Simulation summary

Compound & Symmetry & System & Functional & V/N [Å^3/atom] & experiment \\
\hline
Ga$_{7}$B$_{3}$ & No. 204 & - & r2SCAN & 15.5 & - \\
FePd$_{6}$Au & No. 12 & - & r2SCAN & 15.0 & - \\
Y$_{6}$O$_{8}$(O$_{2}$) & No. 12 & - & r2SCAN & 13.4 & - \\
Ga2V2S5 & P-3m1 & - & r2SCAN & 19.7 & - \\
InSbO$_{4}$ & No. 18 & treated as non-magnetic & r2SCAN & 12.0 & - \\
Ho$_{2}$Cu$_{2}$O$_{5}$ & No. 33 & - & r2SCAN & 12.9 & volume = 13.10 Å³/atom (diffraction) \\
TlFeO(CO3) & P-1 & - & r2SCAN+U & 12.8 & - \\
Ba$_{6}$Bi$_{2}$O$_{11}$ & No. 1 & - & r2SCAN & 19.4 & - \\
W2Ge & I4/mmm & - & r2SCAN & 15.3 & - \\
Co2Be & Pnma & - & r2SCAN & 9.8 & - \\
Hf$_{2}$Fe$_{9}$Ge$_{4}$Si$_{2}$ & No. 166 & - & r2SCAN & 13.4 & - \\
ScMo$_{2}$N$_{3}$ & No. 156 & - & r2SCAN & 10.4 & - \\
1T-ZrSe$_{2}$ & No. 164 & - & r2SCAN+rVV10 & 25.6 & - \\
BaLaNbO$_{5}$ & No. 14 & - & r2SCAN & 14.3 & - \\
LaNbS$_{4}$ & No. 14 & - & r2SCAN+rVV10 & 23.8 & - \\
K2NiP & Cmcm & - & r2SCAN & 25.5 & - \\
Cu$_{4}$O & No. 12 & - & r2SCAN & 12.2 & - \\
Ba3GeSe5 & I4/mcm & - & r2SCAN & 31.1 & - \\
Mo$_{2}$SiO$_{6}$ & No. 12 & - & r2SCAN & 9.5 & - \\
Ni$_{3}$GaAs$_{3}$ & No. 8 & - & r2SCAN+rVV10 & 14.3 & - \\
LiTiMoS$_{4}$ & No. 74 & - & r2SCAN & 18.9 & - \\
Y$_{2}$Pt$_{3}$Si & No. 14 & - & r2SCAN & 19.2 & - \\
MoSeF7 & P3m1 & - & r2SCAN+U+rVV10 & 15.6 & - \\
ScHf(CN$_{2}$)$_{2}$N & No. 9 & - & r2SCAN+rVV10 & 11.2 & - \\